DFT results

monoclinic In3GaAl6As6Sb4 [C2, #5], +1% strain applied along the [100] axis by DFT (r2SCAN) -> volume per atom 27.2 Å^3/atom
trigonal CrSeS [P3m1, #156] by DFT (LDA) -> volume per atom 16.9 Å^3/atom
Fe5NiSi2 [P-4m2] by DFT-PBEsol -> volume per atom 10.7 Å^3/atom
InNi8CuSn2 [P3m1] by DFT (r2SCAN) -> volume per atom 12.7 Å^3/atom
SnVMoS6 [P3m1], at 1 GPa by r²SCAN+rVV10 -> volume per atom 19.0 Å^3/atom
tetragonal magnesium telluride [P4_2/mnm, #136], +1% strain applied along the [100] axis by PET-OMat-S (machine-learned potential) -> volume per atom 36.1 Å^3/atom [experimental value: unstrained MgTe (P63mc): volume = 32.42 Å³/atom (diffraction)]
trigonal AgGaP2Se6 [P-31c, #163], -0.5% (0001) biaxial strain by r²SCAN+D3(BJ) -> volume per atom 23.2 Å^3/atom [experimental value: unstrained AgGaP2Se6 (P-31c): volume = 23.44 Å³/atom (diffraction)]
rhombohedral AlInSe3 [R3m, #160] by r²SCAN+D3(BJ) -> volume per atom 24.8 Å^3/atom